VAg3 (Pm-3m)
functional: rev-vdW-DF2
calculated band gap: 0.00 eV

IrSn$_2$ (Fm$\bar{3}$m, #225), +0.75% biaxial strain in the (110) plane
functional: DFT-HSE06
calculated band gap: 0.00 eV
lab value: unstrained IrSn2 (Fm-3m): band gap 0 eV (a metal, no gap)

In$_4$Bi$_3$Sb (I4mm, #107)
functional: DFT-HSE06
calculated band gap: 0.00 eV

Mg$_3$LiHg$_2$ (P4/mmm, #123)
functional: DFT-HSE06
calculated band gap: 0.00 eV

PbSnTeSe (Pmm2, #25), -1% uniaxial strain along [100]
functional: DFT-HSE06
calculated band gap: 0.27 eV

BaCu$_3$O$_4$ (Cmmm, #65), +2.25% uniaxial strain along [001]
functional: DFT-HSE06
remark: doubtful
calculated band gap: 2.64 eV

ZnAl$_4$Sb$_4$S (R3m, #160)
functional: DSH
calculated band gap: 1.22 eV

AgCu (P4/mmm)
functional: PBEsol+SOC
calculated band gap: 0.00 eV

ZrCoGe (Pnma)
functional: BEEF-vdW
calculated band gap: 0.00 eV

PtI$_2$Br (C2/c, #15), -1% biaxial strain in the (001) plane
functional: DFT-HSE06
calculated band gap: 1.06 eV

Ta2TiMoSi4 (Pmm2), +1% uniaxial strain along [010], other dimensions held
functional: HISS
calculated band gap: 0.00 eV

wurtzite-derived Zn$_2$PN$_3$, +2% biaxial strain in the (001) plane, other dimensions held
functional: DFT-HSE06
calculated band gap: 3.87 eV
lab value: unstrained Zn2PN3 (Cmc21): band gap 4.2 eV (powder, N K-edge X-ray emission and absorption spectroscopy)

CoNiSn$_2$ (P2$_1$/m, #11)
functional: DFT-PBEsol
calculated band gap: 0.00 eV

cubic spinel magnesium manganite
functional: OFR2
calculated band gap: 0.00 eV

Y$_4$Hf$_3$Si$_3$O$_{18}$ (Cm, #8), on the lattice of Y4Hf3Ti3O18
functional: DFT-HSE06
calculated band gap: 5.14 eV

MoWPt$_4$Si$_6$ (Pm, #6)
functional: rSCAN
calculated band gap: 0.00 eV